AgP3Se6 (space group C2)
functional: r2SCAN+D4
volume: 24.1 Å³/atom

CdGa2S4 (space group C2/m)
functional: r2SCAN
volume: 22.8 Å³/atom
experiment: CdGa2S4 (I-4): volume 22.37 Å³/atom (diffraction)

Pt4Rh (space group I4/m)
functional: r2SCAN
volume: 15.1 Å³/atom

Rh3Zn2Ga (space group Cmmm)
functional: r2SCAN
volume: 13.3 Å³/atom

K16Na16O48PbTe15 (space group P3)
functional: r2SCAN
volume: 17.8 Å³/atom

inverse trirutile Cr2O6W
functional: r2SCAN
volume: 10.3 Å³/atom
experiment: volume 10.28 Å³/atom (diffraction)

Cu8Ga7MoO16 (space group P1)
functional: r2SCANh
volume: 11.7 Å³/atom

Cd15PdO8Te8 (space group C2)
functional: r2SCAN
volume: 23.5 Å³/atom

CdC6H9N9·3H2O (space group Cc)
functional: r2SCAN+rVV10
volume: 8.8 Å³/atom
experiment: volume 9.57 Å³/atom (296 K, diffraction)

Fe2Ge2U (space group I4/mmm)
functional: r2SCAN
volume: 17.0 Å³/atom

GeMo16O64Zr7 (space group C2/m)
functional: rev-vdW-DF2
volume: 15.9 Å³/atom

Cu2GeHgSeTe3 (space group Cm)
functional: r2SCAN+rVV10
volume: 26.8 Å³/atom